Calculated properties

- Bi₃Se₄ (R3̄m): GFN1-xTB (tight binding) (remark: doubtful: it relaxed to a cell whose proportions differ from the given one's by over 8%) volume 25.8 Å³ per atom; vs experimental value: volume = 29.67 Å³/atom (diffraction)
- LiH₃N₃C₃Se₃Cl (R3m), pressurized to 2 GPa: r²SCAN+D3(BJ) volume 16.2 Å³ per atom
- ordered In₀.₅Al₀.₅Te (Cm): GAM (remark: doubtful: it relaxed to a cell whose proportions differ from the given one's by over 8%) volume 39.2 Å³ per atom
- Pb₅Se₆Zn (C2/m): GFN1-xTB (tight binding) volume 25.7 Å³ per atom
- FeNiPt₂ (P1̄): EAM (force field) volume 12.7 Å³ per atom
- C₃Ge₂Si₂Sn (P1): HSE06 volume 14.2 Å³ per atom
- LaAg2Al2 (I4/mmm): SG4 volume 20.9 Å³ per atom
- 1T-NbS₂: rVV10 volume 19.9 Å³ per atom